Formula, Symmetry, Case, Method, Remark, Calculated smallest direct gap [eV], lab value
chalcopyrite CdGeP2, I-42d, "(110) surface, 10.1 Å film", r2SCAN meta-GGA, -, 1.280, bulk CdGeP2 (I-42d): band gap = 1.8 eV (0 K)
lonsdaleite silicon (10-10) surface, -, "10.0 Å film, hydrogen-capped", DFT (PBE), -, 0.894, "bulk Si (phase not stated): smallest direct gap = 3.45 eV (5 K, at Γ point)"
niobium pentoxide (Nb2O5), Pmmn, "(010) facet, 19.3 Å film", PBE0@PBE, -, 4.627, "bulk Nb2O5 (orthorhombic, Pbam): band gap = 3.5 eV"
alumina (Al2O3), R-3, -, DFT (PBE), -, 5.676, "Al2O3 (sapphire, R-3c): band gap = 9.0 eV"
nickel oxide (NiO), P4_2/mmc, -, HSE06 hybrid DFT, -, 2.300, "NiO (R-3m): band gap = 3.5 eV (4 K, optical reflectivity)"
MgSiSb2, Pna2_1, -, HSE06@PBE, -, 1.466, -
Ga2TeSe, R3m, "sheet, 1 layer", PBEsol+D3(BJ)+SOC, -, 0.897, "GaTe0.5Se0.5 (alloy, monoclinic, C2/m): band gap = 1.8 eV (nanostructure, photoluminescence)"
GeSb2Se2Te2, R3m, "sheet, 1 layer", HSE06 hybrid DFT, -, 0.489, -
zinc-blende boron phosphide, F-43m, -, AM05, -, 3.372, "BP (F-43m): smallest direct gap = 4.25 eV (film, photo- and electroreflectance)"
ordered Mg0.6Zn0.4O, I4/mmm, -, DFT (PBEsol), -, 3.063, -
Sb2SSeTe, Pm, -, PBE+D3, doubtful: the gap is so narrow that the bands may be crossed or inverted, 0.286, -
MgGeSi2O6, R3, -, HSE06@PBE, -, 4.601, -
rock-salt strontium sulfide, -, -, DFT (PBE), -, 2.827, "smallest direct gap = 4.83 eV (NaCl type, single crystal, 2 K, direct gap at X point)"
arsenic triiodide (AsI3), P-31m, -, r2SCAN meta-GGA, -, 2.117, -
HfTiO4, I-4m2, "(100) surface, 5.8 Å film", optB88-vdW, -, 2.801, -
GaAlN2, P3m1, -, GLLB-SC, -, 4.293, -